Computed values

FeBiO3 (R3m, rhombohedral) was studied in PET-OMat-S (machine-learned potential), where its volume equals 13.5 Å³ per atom. In experiments on FeBiO3 (R3c), the volume is 12.40 Å³/atom (10 K, diffraction).

Ga3AlN4 (P-43m) was studied in PET-OMAD-S (machine-learned potential), where its volume equals 11.2 Å³ per atom.

Within HSE06@PBE, Ge2CO6 (C222, orthorhombic) (at the lattice parameters of Si2CO6) is found to have a calculated band gap of 5.71 eV.

V2Ti4HfN7 (R3m, rhombohedral) was studied in SevenNet-l3i5 (machine-learned potential), where its volume equals 9.6 Å³ per atom.

Within DFT (PBE), an isolated sheet of GeSe (+2% equibiaxial in-plane strain) is found to have an electron affinity of 3.54 eV.

Within DFT (PBE), Ti3Se2O4 (C2, monoclinic) (ε_biax = +3% in the (001) plane) is found to have an energy relative to the unstrained cell of 5.629 meV/atom and a mean in-plane stress, positive in tension of 1.236 GPa.

ordered Mg0.5Zn0.5Se (R-3m, rhombohedral) was studied in DFT (PBE), where its lattice constant a equals 3.850 Å, its lattice constant c equals 18.84 Å, its density equals 5.100 g/cm³, its mean distance to the nearest neighbour equals 2.707 Å, its shortest distance from Se to its first shell of neighbours equals 2.693 Å and its longest distance from Se to its first shell of neighbours equals 2.751 Å.

Within DFT (PBE), ordered CdS0.5Se0.5 (P3m1, trigonal) is found to have a lattice constant a of 4.291 Å, a lattice constant c of 7.006 Å, a density of 4.992 g/cm³, a mean distance to the nearest neighbour of 2.600 Å, a shortest distance from Se to its first shell of neighbours of 2.658 Å and a longest distance from Se to its first shell of neighbours of 2.689 Å.